Simulation summary

* AuCd3 (Pm-3m): PBEsol volume per atom 19.2 Å³ per atom [experimental value: AuCd3 (P63cm): volume = 20.38 Å³/atom (diffraction)]
* C14 TaCr2, (10-10) surface plane, t_film = 8.4 Å: PET-OMAD-S (machine-learned potential) E_surf 3.22 J/m^2
* Tl2BiSbSe4 (C2/m): PBEsol volume per atom 28.1 Å³ per atom
* PbHgTe2 (R3m), sheet, 2 layers: PW91 conduction band minimum below the vacuum level 4.71 eV
* TiMnSi2 (Pmn2_1), (100) surface plane, t_film = 5.6 Å: PBEsol magnetization M 0.27 μ_B/atom
* A15 Nb3Sn (Pm-3n), neutral Sn-on-Nb antisite, 32-atom cell: r²SCAN density of states N(E) averaged over approximately EF ± 0.4 eV 0.855 states/eV per atom
* Zr4AlPb (P-6m2): PBEsol calculated band-gap energy 0.00 eV
* Pb4Sn4S4Te3Se (I4/mmm): PET-OMAD-S (machine-learned potential) volume per atom 28.1 Å³ per atom